First-principles data

When tetragonal CdMg₂P₂ (P4̄m2) is calculated with DFT (PBEsol), the ρ_calc is 3.823 g/cm^3, the mean distance to the closest neighbouring atom is 2.598 Å, the lattice constant a is 3.774 Å, the c-axis lattice parameter is 6.801 Å and the average bond length from P to its 7 closest atoms is 2.679 Å. We ran DFT (PBEsol) on orthorhombic AuCu₂PdSn₄ (Pmm2) (2 + 2 superlattice) and found that its calculated band gap Eg is 0.00 eV. When a sheet of BiSbTe3 (two layers, turned 180°, Te over Te) is calculated with PBE+D3(BJ) (remark: doubtful), the electron affinity is 4.28 eV. When tetragonal AgKO₆Ta₂ (P4/mmm) (2 + 2 superlattice) is calculated with MACE-MPA-0 (machine-learned potential), the volume is 13.0 Å³/atom. When monoclinic AlAsGaSb (Pm) (1 + 1 superlattice) is calculated with DFT (PBE), the volume is 26.9 Å³/atom. When an atomically thin sheet of SnO₂ (tin(IV) oxide) (two layers, parallel, O over O) is calculated with PBE+D3(BJ), the lattice constant a is 3.213 Å, the mean distance to the closest neighbouring atom is 2.116 Å, the z_max − z_min of the atomic positions is 7.241 Å and the interlayer separation d (center to center) is 5.206 Å. We ran r2SCAN meta-GGA on orthorhombic CrNi₃ (Pmmn) (remark: not the ground state; doubtful: it includes the strain energy of another functional's geometry) and found that its ΔHf is 0.08 eV/atom. We ran r²SCAN+D3(BJ) on monoclinic NbS₂Se₂W (Pm) and found that its ΔHf is -0.96 eV/atom. When MnFeNi2 (I-4m2) is calculated with DFT (PBEsol) (remark: not the ground state), the electronic density of states near the Fermi level (within about 0.4 eV) is 1.562 states/eV per atom, the spin polarisation near the Fermi level is 4.71 % and the max. atomic spin moment ms is 0.900 μB. We ran r2SCAN meta-GGA on GaAs (gallium monoarsenide) and found that its Voigt–Reuss–Hill shear modulus is 47.70 GPa, its VRH-averaged elastic modulus E is 117.3 GPa, its C11 is 117.1 GPa, its C12 is 49.96 GPa, its C44 is 60.35 GPa and its polycrystalline Poisson's ratio ν (Hill average) is 0.230. Measurements on it find a shear modulus of 46.6 GPa, a Young's modulus of 120 GPa (zincblende), a C11 of 118 GPa (293 K), a C12 of 53.8 GPa (cubic, single crystal), a C44 of 59.4 GPa (at room temperature, on a single crystal) and a Poisson's ratio of 0.244 (isotropic average of measured elastic constants). When hexagonal Ag₃Au₃InSn (P6̄m2) (3 + 3 superlattice) is calculated with DFT (PBEsol), the ΔHf is -0.09 eV/atom. When cubic Laves phase Fe₂Zr is calculated with DFT (PBEsol), the ΔHf is -0.31 eV/atom. When it is measured, the formation enthalpy is -75 kJ/mol (298.15 K, value recommended from a review of earlier thermodynamic measurements). When orthorhombic silicon(IV) sulfide (Ibam) is calculated with RPBE+D3 (remark: doubtful: it includes the strain energy of another functional's geometry), the ΔHf is -0.72 eV/atom. When it is measured, the formation enthalpy is -250 kJ/mol (298 K, thermochemical tables). When a sheet of BP (two layers, turned 180°, B over a hollow) is calculated with rev-vdW-DF2, the bilayer E_bind per unit area is 0.253 J/m². We ran r2SCAN meta-GGA on cubic perovskite cesium cadmium tribromide and found that its effective mass of electrons is 0.19 mₑ. We ran r²SCAN+D3(BJ) on an atomically thin sheet of SSeSn (two layers, parallel, S over S) (remark: doubtful) and found that its electron affinity is 5.03 eV. When 1T-TiSe2 (P-3m1) is calculated with rev-vdW-DF2 (remark: doubtful), the electronic density of states near the Fermi level (within about 0.4 eV) is 0.317 states/eV per atom. We ran PW91 on orthorhombic B₄CoFe₂Ni (Pmm2) (1 + 1 superlattice) and found that its magnetization M is 0.16 Bohr magnetons per atom. When orthorhombic CoGe₂Ni₂PdSi₂ (Pmm2) (2 + 2 superlattice) is calculated with DFT (PBEsol), the electronic density of states near the Fermi level (within about 0.4 eV) is 0.283 states/eV per atom. We ran DFT (PBEsol) on tetragonal RbNbO₃ (rubidium niobate) (P4mm) (remark: doubtful) and found that its effective mass of electrons is 0.46 mₑ. We ran TPSS on hexagonal AuO₂Pb (P6₃/mmc) and found that its electronic density of states near the Fermi level (within about 0.4 eV) is 0.341 states/eV per atom. When tetragonal AsSbSnZn (P4̄) (2 + 2 superlattice) is calculated with r2SCAN meta-GGA, the ρ_calc is 5.574 g/cm^3, the mean distance to the closest neighbouring atom is 2.582 Å, the lattice constant a is 6.095 Å, the c-axis lattice parameter is 12.21 Å, the average bond length from Sb to its 4 closest atoms is 2.714 Å and the average bond length from As to its 4 closest atoms is 2.579 Å. We ran LDA+U on orthorhombic AuTh (Cmcm) and found that its electronic density of states near the Fermi level (within about 0.4 eV) is 0.987 states/eV per atom. We ran r2SCAN meta-GGA on trigonal N₆NbTi₂WZr₂ (P3m1) (2 + 2 superlattice) and found that its volume is 10.6 Å³/atom. We ran DFT (PBEsol) on hexagonal AgAuO₄Y₂ (P6̄m2) and found that its volume is 16.2 Å³/atom. When tetragonal Al₂AsPS₄Se₄ (P4̄) (2 + 2 superlattice) is calculated with PBE+D3(BJ) (remark: doubtful), the effective mass of electrons is 1.08 mₑ. When hexagonal HgS₂Zn (P6₃mc) is calculated with DFT (PBEsol), the lattice constant a is 3.949 Å, the c-axis lattice parameter is 13.15 Å, the ρ_calc is 6.171 g/cm^3, the mean distance to the closest neighbouring atom is 2.378 Å and the average bond length from Zn to its 4 closest atoms is 2.365 Å. We ran DFT (PBEsol) on tetragonal AlCdCuMn (P4mm) and found that its volume is 14.3 Å³/atom. When monoclinic Co₂Ge₃Ni₂Si (Pm) (1 + 1 superlattice) is calculated with r2SCAN meta-GGA, the volume is 12.7 Å³/atom. When orthorhombic Cd₂Hg₂S₃Se (Pmm2) (2 + 2 superlattice) is calculated with DFT (PBE), the ΔHf is -0.38 eV/atom. When orthorhombic Ge₂MoSi₂W (Cmmm) (1 + 1 superlattice) is calculated with PET-OMat-S (machine-learned potential), the bulk modulus K is 183 GPa. We ran AM05 on 4H-ZnSe (P63mc) and found that its hole effective mass mh* harmonically averaged over directions is 0.266 mₑ. Experimentally, ZnSe (phase not stated) has a hole mass of 0.6 m_e (300 K, zincblende and wurtzite not distinguished).